Computed values

- SiCO4 (C2221): SevenNet-0+D3(BJ) (machine-learned potential) volume 10.2 Å³/atom
- cubic perovskite strontium ferrate(IV): PBE volume 11.5 Å³/atom
- B1 silver(I) chloride: vdW-DF-cx volume 20.9 Å³/atom [experiment: volume 21.33 Å³/atom (diffraction)]
- LaY (R3m, No. 160): r2SCAN volume 35.1 Å³/atom
- Y$_6$TaNbO$_{14}$ (C2/m, No. 12): MACE-MPA-0 (machine-learned potential) volume 13.6 Å³/atom
- YAlIn$_2$N$_4$ (R-3m, No. 166): PET-OMAD-S+D3(BJ) (machine-learned potential) volume 11.7 Å³/atom
- Rb$_2$LiInCl$_6$ (R-3m, No. 166): PBEsol volume 26.1 Å³/atom
- Pd$_3$Ir$_2$PtGe$_3$ (Pm, No. 6): PET-OMat-S (machine-learned potential) volume 15.5 Å³/atom